With PET-OMAD, harmonic, on a structure that the potential relaxed and DFT didn't, we obtain for GaN (remark: without LO-TO splitting) a maximum zone-center phonon frequency (no LO-TO splitting) of 674 1/cm. Measurements on GaN (P63mc) find a highest zone-centre phonon of 692 cm⁻¹ (300 K, inelastic x-ray scattering).
Calculations on cotunnite (PbCl2) with BEEF-vdW, with its ensemble's spread yield a ΔH_f of -1.33 eV/atom. In the lab, it shows a formation enthalpy of -85.9 kcal/mol (single crystal, 298 K, emf).
With MS2, we obtain for BaB6 [Pm-3m, cubic] a C33 of 416 GPa, a C44 of 113 GPa and a C66 of 113 GPa.
Calculations on scheelite-type BaWO4 [I4_1/a, tetragonal] with DFT (LDA) yield a C33 of 89.3 GPa, a C44 of 28.5 GPa and a C66 of 43.1 GPa.
With HSEsol, we obtain for tetragonal Mn2B [I4/mcm] a lattice parameter along the a axis of 5.325 Å and a cell parameter along the c axis of 4.607 Å. Measurements on it find a = 5.15, c = 4.21 Å (CuAl2 type (C16)).
With DFT (LDA), we obtain for tetragonal EuVO4 [I4_1/amd, tetragonal] an atomic volume of 13.3 Å^3/atom.
Calculations on C15 GdFe2 with DFT (PBE) yield a ΔH_f of -0.07 eV/atom. Measurements on GdFe2 (Fd-3m) find a formation enthalpy of -35 kJ/mol (at 298 K, by solution calorimetry).
Calculations on rock-salt YS [Fm-3m] with BLYP yield an isotropic shear modulus of 38.5 GPa, a polycrystalline Young's modulus E of 100 GPa, a Poisson coefficient ν in the isotropic approximation of 0.303, a C11 of 196 GPa, a C12 of 28.8 GPa and a C13 of 28.8 GPa. Experiment gives it a shear modulus of 48.88 GPa (single crystal, isotropic average of ultrasonic single-crystal elastic constants), a Young's modulus of 125.5 GPa (single crystal, isotropic average of ultrasonic single-crystal elastic constants), a Poisson's ratio of 0.284 (NaCl type, polycrystal), a C11 of 250 GPa and a C12 of 20 GPa.
Calculations on Tl3AsS4 [Pnma, orthorhombic] with optB86b-vdW yield a ΔH_f of -0.32 eV/atom.
With r2SCAN+D3, we obtain for ZrTe3O8 [Ia-3, cubic] a high-frequency dielectric constant of 4.47.
With r2SCANh, we obtain for Tl3TaS4 [I-43m, cubic] a lattice parameter along the a axis of 7.749 Å. When Tl3TaS4 (I-43m) is measured, a = 7.67 Å (diffraction).
With DFT (LDA), we obtain for LiNb3O8 [P21/c] a ΔH_f of -2.95 eV/atom.
With r2SCAN+U, we obtain for CoTiO3 [R-3, rhombohedral] (remark: the highest of several in any direction; with HSE06's ε∞) a Γ-point LO phonon wavenumber of 774 1/cm.
With DFT (PBEsol), we obtain for cubic Ag3PO4 a ΔH_f of -1.06 eV/atom. In the lab, Ag3PO4 (P-43n) shows a formation enthalpy of -1005 kJ/mol (298 K).
Calculations on Heusler Ni2NbAl with revPBE+D3 yield a net magnetization of 0.00 μB/atom.
With B3LYP, we obtain for VOCl [Pmmn, orthorhombic] (remark: it relaxed far from the starting structure) a spin moment per V atom of 1.53 Bohr magnetons. Experimentally, it has an ordered moment of 1.3 μB (for V, 2 K, neutron powder diffraction).